| formula | space group | system | method | result | experiment |
|---|---|---|---|---|---|
| BaO₄H₂ | Pccn, orthorhombic | - | r2SCAN | calculated band-gap energy 4.0 eV | - |
| ordered Sc₀.₂₅Ga₀.₇₅N | P3m1, trigonal | - | r2SCAN | average volume per atom 12 A^3/atom | - |
| LaAgSi₂ | Cmcm, orthorhombic | - | PBEsol | twice the first moment of the Eliashberg function α²F(ω) 175 meV²; logarithmic average phonon frequency ω_log 20.0 meV | - |
| PbIn₂Zr₂O₄ | P3̄m1, trigonal | wavelength: 633, thickness: 10 | PBEsol | reflectance contrast between polarisations at 633 nm 52 points | - |
| Na₄Au₃ | I4̄3d, cubic | - | PBEsol | mass per unit volume 6.91 g/cc; DOS at E_F 0.37 per eV per atom | - |
| RbAgF₃ | I4/mcm, tetragonal | - | linear response in PBEsol | electron-phonon coupling strength 0.44 | - |
| Li₃PS₄ | I4̄2m, tetragonal | - | r2SCAN | magnetic moment per atom 0.0 Bohr magnetons per atom | - |
| Ruddlesden–Popper Cs₂PbI₂Cl₂ | - | - | r2SCAN+rVV10 | calculated minimum vertical gap between the valence and conduction bands 2.73 eV | optical gap = 3.04 eV |
| NaBO₂ | Pnma, orthorhombic | - | r2SCAN | enthalpy of formation -2.4 eV per atom | NaBO2 (R-3c): formation enthalpy = -977 kJ/mol (298 K) |
| Li₂CaO₂ | P3̄m1, trigonal | - | HSE06+D3 | enthalpy of formation -2.5 eV per atom | - |
| BaZrN₂ | P4/nmm, tetragonal | - | r2SCAN | separation ΔE between the top valence band and the next lower band at the hole band edge 0.00 eV; minimum interband spacing to the next-higher band over near-edge electron states 0.34 eV; minimum energy spacing between the highest and second-highest valence bands near the band edge 0.00 eV | - |
| IrPS | Pmn2₁, orthorhombic | - | HSE06 | calculated band-gap energy 2.1 eV | - |
| SrMg5 | P6/mmm | - | r2SCAN | mass per unit volume 2.08 g/cc; energy relative to competing phases 19 meV atom⁻¹; atomisation energy per atom 1.78 eV per atom; DOS at E_F 0.53 per eV per atom | - |
| Hg3ZrSe2Cl6 | P21/c | - | r2SCAN+rVV10 | calculated Kane energy at the minimum direct band gap 0.32 eV | - |
| CaScPd₂ | P4/mmm, tetragonal | - | r2SCAN | magnetic moment per atom 0.0 Bohr magnetons per atom | - |
| K₂LiBAs₂ | Cccm, orthorhombic | - | r2SCAN+rVV10 | mass per unit volume 2.61 g/cc; atomisation energy per atom 3.09 eV per atom | - |
| Li₃Pd₂ | R3̄m, rhombohedral | - | r2SCAN | mass per unit volume 5.27 g/cc; energy relative to competing phases 51 meV atom⁻¹; atomisation energy per atom 2.91 eV per atom; DOS at E_F 0.26 per eV per atom | - |
| CsSn₂Cl₅ | I4/mcm, tetragonal | - | an independent-particle absorption spectrum (r2SCAN+rVV10, shifted to HSE06's gap) | birefringence at a wavelength of 589 nm 0.091; optical constant n at 589 nm 2.09; calculated offset of the absorption edge above E_g 0.10 eV | - |
| CdGeO₃ ilmenite | R3̄, rhombohedral | - | r2SCAN | enthalpy of formation -1.6 eV per atom | - |
| Eu2CuO4 | I4/mmm | - | r2SCAN | average volume per atom 13 A^3/atom | - |
| Ba₂SrNbO₅(OH) | P1, triclinic | - | r2SCAN | enthalpy of formation -2.9 eV per atom | - |
| beta-Ag₂HgI₄ | - | - | HSE06+D3 | calculated minimum vertical gap between the valence and conduction bands 2.24 eV; mass per unit volume 6.27 g/cc; energy relative to competing phases 1 meV atom⁻¹ | density = 6.1 g/cm³ (298 K); Ag2HgI4 (I-4): band gap = 2.45 eV (nanostructure, diffuse reflectance) |
| LiIn2SbS2 | I-4m2 | gap: HSE06, wavelength: 589, thickness: 500 | r2SCAN with independent particles and HSE06's gap, where absorption reaches 1 per μm | optical absorption edge taken at α = 1 μm⁻¹ 0.73 eV | - |
| Chevrel phase HoMo₆Se₈ | - | - | r2SCAN+rVV10, from the Fermi surface | mean plasma frequency 1.32 eV | - |